Calculated properties

According to GGA-PBEsol, RbKNb2O6 (Amm2) has a formation energy per atom of -2.59 eV/atom.
At the GGA-PBEsol level, monoclinic hafnium zirconium niobium nitride Hf<sub>5</sub>Zr<sub>2</sub>NbN<sub>8</sub> (No. 6) shows a formation energy per atom of -1.89 eV/atom.
According to rSCAN, an ultrathin sheet of ordered CrSiTe<sub>0.5</sub>S<sub>2.5</sub> (remark: not the ground state; doubtful: it includes the strain energy of another functional's geometry) has a formation energy per atom of -0.71 eV/atom.
At the r2SCAN meta-GGA level, rhombohedral ordered In<sub>0.5</sub>Ga<sub>0.5</sub>Se<sub>0.5</sub>Te<sub>0.5</sub> (No. 160) (remark: doubtful: it includes the strain energy of another functional's geometry) shows a formation energy per atom of -0.55 eV/atom.
At the SevenNet-0 (machine-learned potential) level, trigonal CoPtNi intermetallic (No. 156) shows a formation energy per atom of 0.05 eV/atom.
At the r2SCAN+D3(BJ) level, monoclinic ordered Mg<sub>0.5</sub>Zn<sub>0.5</sub>I<sub>2</sub> (No. 10) shows a formation energy per atom of -1.14 eV/atom.
At the PBE+D3(BJ) level, B5N2P3 (Imm2) (remark: doubtful: it includes the strain energy of another functional's geometry) shows a formation energy per atom of -0.41 eV/atom.
At the PET-OMat-S (machine-learned potential) level, orthorhombic TiWAl intermetallic (No. 42) shows a formation energy per atom of -0.18 eV/atom.
At the PET-MAD-S 1.6 (machine-learned potential) level, monoclinic ordered Zr<sub>0.5</sub>Ti<sub>0.5</sub>GeSi (No. 5) shows a formation energy per atom of -0.45 eV/atom.
At the MACE-MPA-0 (machine-learned potential) level, monoclinic Tl<sub>6</sub>Al<sub>2</sub>Ga<sub>4</sub>S<sub>3</sub>Se<sub>9</sub> (No. 8) (remark: doubtful: it includes the strain energy of another functional's geometry) shows a formation energy per atom of -0.34 eV/atom.
According to vdW-DF, rhombohedral sodium yttrium fluoride (NaYF<sub>4</sub>) (No. 166) has a formation energy per atom of -3.92 eV/atom. Experiment gives NaYF4 (alloy, P-6) a formation enthalpy of -2311 kJ/mol (298 K, oxide melt solution calorimetry).
According to GGA-PBEsol, trigonal Al<sub>3</sub>NP<sub>2</sub> (No. 156) has a formation energy per atom of -0.59 eV/atom.
At the GGA-PBE level, tetragonal Fe<sub>2</sub>PtNi<sub>9</sub> intermetallic (No. 123) shows a formation energy per atom of -0.09 eV/atom.
According to DFT-LDA, InP (P63/mmc) (remark: doubtful: it includes the strain energy of another functional's geometry) has a formation energy per atom of 0.04 eV/atom. In the lab, InP (F-43m) shows a formation enthalpy of -88.7 kJ/mol (298 K).
According to GGA-PBEsol, IrCu (P4/mmm) has a formation energy per atom of 0.30 eV/atom.
According to r2SCAN meta-GGA, TiAl2 (Cmmm) has a formation energy per atom of -0.48 eV/atom.